PET-OMat-S (machine-learned potential) predicts that cubic antiperovskite Ca3SbN (+1% uniaxial strain along [110]) (remark: without LO-TO splitting) has a highest phonon wavenumber at q = 0 (without LO–TO splitting) of 315 cm^-1.
MACE-MPA-0 (machine-learned potential) predicts that tetragonal LiAg2Al (P4/mmm) (+1.5% biaxial strain in the (001) plane) (remark: without LO-TO splitting) has a highest phonon wavenumber at q = 0 (without LO–TO splitting) of 326 cm^-1.
DFT (PBEsol) predicts that hexagonal molybdenum mononitride (MoN) (P6_3mc) (remark: without LO-TO splitting) has a highest phonon wavenumber at q = 0 (without LO–TO splitting) of 734 cm^-1.
r²SCAN+rVV10 predicts that trigonal GeSi3C3Sn (P3m1) has a volume of 14.0 Å^3/atom.
PET-OMat-S (machine-learned potential) predicts that tetragonal K2AuInI6 (P4/mmm) (remark: without LO-TO splitting) has a highest phonon wavenumber at q = 0 (without LO–TO splitting) of 133 cm^-1.
DFT (PBEsol) predicts that Sr2ZrTiO6 (Fm-3m) has a volume of 12.9 Å^3/atom.
PBE+D3(BJ) gives monoclinic WSSe (Cm) (-0.8% biaxial strain in the (100) plane) a hole effective mass (harmonic mean over directions) of 0.794 mₑ, an E(ε) − E(0) of 2.087 meV atom⁻¹ and an average in-plane normal stress (+ tensile, − compressive) of -2.175 GPa.
DFT-LDA predicts that hexagonal FeTaP2I2 (P-6m2) (+1.6% biaxial strain in the (0001) plane) has a DOS within ~0.2 eV of E_F of 0.684 states/eV per atom, a spin polarization near E_F of -32.77 % and a maximum atom-resolved spin moment of 1.216 Bohr magnetons.
MACE-MPA-0 (machine-learned potential) predicts that Li2MnV3O8 (R3m) (at 2 GPa, started as R3) has an enthalpy relative to the R3m phase of 0.00 meV atom⁻¹.
Experiment gives AuIn (phase not stated) a formation enthalpy of -10.8 kcal/mol (298.15 K). PBE+D3 gives cubic AuIn (Pm-3m) a formation enthalpy of -0.09 eV atom⁻¹.
RPBE predicts that monoclinic K2MgSnF6 (C2/m) has a calculated band gap E_g of 3.12 eV.
DFT (PBE) gives tetragonal CaCdSn6S8 (P-42m) (on the lattice of CaCdZn6S8) a calculated band gap E_g of 0.00 eV.
PET-OMat-S (machine-learned potential) predicts that trigonal GaAlBi2 (P3m1) (on the lattice of GaAlSb2) has a lowest ω_opt(Γ) (< 0 if imaginary) of 19.34 cm^-1.
In experiments on unstrained MnTe (P63/mmc), the volume is 24.89 Å³/atom (diffraction). DFT (PBE) gives alpha-manganese telluride (P6_3/mmc) (-3% uniaxial strain along [0001]) a volume of 23.2 Å^3/atom.
DFT (PBE) gives rhombohedral ScGaO3 (R3c) a ρ_calc of 4.902 g/cm^3, an average nearest-neighbor distance of 1.980 Å, an a of 5.229 Å, a c of 13.96 Å and an average distance from the Sc site to its 6 nearest neighbors of 2.133 Å.
DFT (r2SCAN) gives a two-dimensional crystal of In6Se5S (-1% biaxial strain in its plane) a calculated min. direct gap of 2.240 eV.
Measurements on PbO (P4/nmm) find a formation enthalpy of -218.99 kJ/mol, or -1.1348 eV/atom (α, red, tetragonal, 298.15 K). DFT-LDA predicts that α-lead(II) oxide (remark: doubtful: it includes the strain energy of another functional's geometry) has a formation enthalpy of -1.29 eV atom⁻¹.
SevenNet-l3i5 (machine-learned potential) gives LuNbO4 (P-4m2) a volume of 11.3 Å^3/atom.
SevenNet-l3i5 (machine-learned potential) predicts that hexagonal ZrNbN2 (P-6m2) (+1.5% biaxial strain in the (0001) plane) has a volume of 11.7 Å^3/atom.
Measurements on MoO3 (Pnma) find a formation enthalpy of -180.3 kcal/mol (orthorhombic MoO3 type, 298 K). DFT-LDA gives molybdite (molybdenum trioxide) (remark: doubtful: it includes the strain energy of another functional's geometry) a formation enthalpy of -2.25 eV atom⁻¹.
DFT-LDA gives Y3BiO4Se2 (Amm2) (+1% biaxial strain in the (010) plane, other dimensions held) an E(ε) − E(0) of 2.302 meV atom⁻¹ and an average in-plane normal stress (+ tensile, − compressive) of 2.120 GPa.
DFT (PBEsol) predicts that rhombohedral Li8HfO6 (R-3) (+1.6% biaxial strain in the (0001) plane) has a volume of 8.9 Å^3/atom.
HSE06@PBE gives a two-dimensional crystal of indium monoselenide (InSe) an IP of 6.35 eV.
DFT (PBEsol) gives PbCd2Se3 (Imm2) a calculated band gap E_g of 1.41 eV.
DFT-LDA predicts that tetragonal BaCaTi2O6 (P4/mmm) has a calculated band gap E_g of 1.78 eV.
PET-OMat-S (machine-learned potential) predicts that MgSnSb2 (Ima2) has a volume of 27.6 Å^3/atom.
PBE+D3(BJ) predicts that monoclinic Cu2CdSnO4 (C2/m) (-1% biaxial strain in the (001) plane) has an E(ε) − E(0) of 1.801 meV atom⁻¹ and an average in-plane normal stress (+ tensile, − compressive) of -2.011 GPa.
RPBE gives tetragonal BaPbTiSnO6 (P4_2/mmc) (-1.6% uniaxial strain along [001]) (remark: doubtful) a hole effective mass (harmonic mean over directions) of 1.440 mₑ.
AM05 gives tetragonal SnHfO2S (P4/mmm) a hole effective mass (harmonic mean over directions) of 0.118 mₑ.
PET-OMat-S (machine-learned potential) gives tetragonal HfTa2Nb2N5 (I4/mmm) (I4mm order with 0% unlike pairs) an E − E(I4mm order, 40% unlike pairs) of 15.68 meV atom⁻¹.
LAK predicts that orthorhombic WMn (Cmmm) has a density of states at the Fermi level of 0.774 states/eV per atom, an average v_F of 4.708 10⁵ m/s, a spin polarization near E_F of -14.00 % and a maximum atom-resolved spin moment of 2.961 Bohr magnetons.
DFT-LDA gives hexagonal HCdOCl (P6_3mc) (+1.2% uniaxial strain along [11-20]) a calculated band gap E_g of 2.13 eV.